First-principles data

AgAuSn (I4/mmm) / GGA-PBEsol / V/N: 19.7 Å^3/atom
Rb (I4/mmm) / r2SCAN meta-GGA / V/N: 94.5 Å^3/atom; vs lab value: Rb (Im-3m): volume 88.37 Å³/atom (77 K, diffraction)
CuAg3O2 (R-3m, #166) / GGA-PBEsol / V/N: 16.1 Å^3/atom
GaAlPSb (Pmm2, #25) / GGA-PBEsol / V/N: 24.3 Å^3/atom
Zn2STe (R3m, #160), biaxial ε∥ = +1.5%, (0001) plane / GGA-PBEsol / V/N: 23.9 Å^3/atom
8H-SiC (P63mc), started as P63mc (form 2) / PET-OMAD-S (machine-learned potential) / V/N: 10.3 Å^3/atom; vs lab value: volume 10.34 Å³/atom (8-layer polytype, diffraction)
GaAlN2 (R3m, #160), under uniaxial strain of -0.5% in the [1-100] direction / GGA-PBEsol / V/N: 10.9 Å^3/atom
NaNCO (R3m) / GGA-PBEsol / V/N: 14.1 Å^3/atom; vs lab value: volume 13.93 Å³/atom (diffraction)
In2AlP2As (P3m1, #156) / MACE-MPA-0 (machine-learned potential) / V/N: 25.5 Å^3/atom
BaAl4 (Fmmm) / PET-OMAD-S (machine-learned potential) / V/N: 22.9 Å^3/atom
infinite-layer CaCuO2 / SevenNet-l3i5 (machine-learned potential) / V/N: 12.0 Å^3/atom
rock-salt PbSe (Fm-3m, #225), under 8 GPa / GGA-PBEsol / V/N: 25.3 Å^3/atom; vs lab value: PbSe (Fm-3m) at ambient pressure: volume 28.67 Å³/atom (298 K, diffraction)
NaCl-type ScSe / r2SCAN meta-GGA / V/N: 20.4 Å^3/atom; vs lab value: volume 20.09 Å³/atom (diffraction)
body-centered tetragonal In, under 1 GPa / PET-OMAD-S (machine-learned potential) (remark: doubtful: it relaxed to a cell whose proportions differ from the given one's by over 8%) / V/N: 25.0 Å^3/atom; vs lab value: In (I4/mmm) at ambient pressure: volume 25.49 Å³/atom (diffraction)
D022 TiAl3, biaxial ε∥ = -0.75%, (001) plane / SevenNet-l3i5 (machine-learned potential) / V/N: 15.8 Å^3/atom
Nowotny–Juza LiCdP / optB88-vdW / V/N: 19.6 Å^3/atom
TiP-type ZrAs, biaxial ε∥ = +2.4%, (0001) plane / r2SCAN meta-GGA / V/N: 21.1 Å^3/atom; vs lab value: unstrained ZrAs (P63/mmc): volume 20.16 Å³/atom (diffraction)
Al2AsSb (P-4m2, #115), biaxial ε∥ = -1%, (001) plane / GGA-PBE / V/N: 26.9 Å^3/atom
SrCl2 (Pnnm, #58) / PET-OMAD-S (machine-learned potential) / V/N: 32.5 Å^3/atom; vs lab value: SrCl2 (Fm-3m): volume 28.23 Å³/atom (diffraction)
rock-salt ZrC (Fm-3m, #225), biaxial ε∥ = -1.5%, (001) plane / DFT-LDA / V/N: 12.1 Å^3/atom; vs lab value: unstrained ZrC (Fm-3m): volume 12.98 Å³/atom (298 K, diffraction)
white tin (Sn) / GGA-PBEsol / V/N: 26.9 Å^3/atom; vs lab value: volume 27.05 Å³/atom (diffraction)
TiMo (Pm-3m, #221) / rev-vdW-DF2 / V/N: 15.5 Å^3/atom
ZrNbCN (I41md, #109) / PET-OMat-S (machine-learned potential) / V/N: 11.9 Å^3/atom
rock-salt SrS (Fm-3m), +0.5% uniaxial strain along [001] / optB86b-vdW / V/N: 27.2 Å^3/atom; vs lab value: unstrained SrS (Fm-3m): volume 27.14 Å³/atom (diffraction)
diamond (C), under 3 GPa / SCC-DFTB (tight binding) / V/N: 5.6 Å^3/atom; vs lab value: C (Fd-3m) at ambient pressure: volume 5.67 Å³/atom (323 K, diffraction)
CsKH2 (P4/mmm, #123) / GGA-PBEsol / V/N: 27.2 Å^3/atom
Cu, biaxial ε∥ = +1.6%, (001) plane / RPBE / V/N: 12.5 Å^3/atom; vs lab value: unstrained Cu (Fm-3m): volume 11.81 Å³/atom (diffraction)
hcp Y, biaxial ε∥ = +1.5%, (11-20) plane / GGA-PBE / V/N: 33.7 Å^3/atom; vs lab value: unstrained Y (P63/mmc): volume 33.01 Å³/atom (diffraction)
B2 RuGa (Pm-3m), at 4.5 GPa / DFT-LDA / V/N: 12.9 Å^3/atom; vs lab value: RuGa (Pm-3m) at ambient pressure: volume 13.64 Å³/atom (diffraction)
OsSe2 (Pa-3) / GGA-PBEsol / V/N: 17.5 Å^3/atom; vs lab value: volume 17.52 Å³/atom (diffraction)
RbNaBr2 (P4/mmm) / PET-OMAD-S (machine-learned potential) / V/N: 34.4 Å^3/atom
rock-salt SrSe (Fm-3m, #225) / DFT-LDA / V/N: 28.9 Å^3/atom; vs lab value: volume 30.23 Å³/atom (diffraction)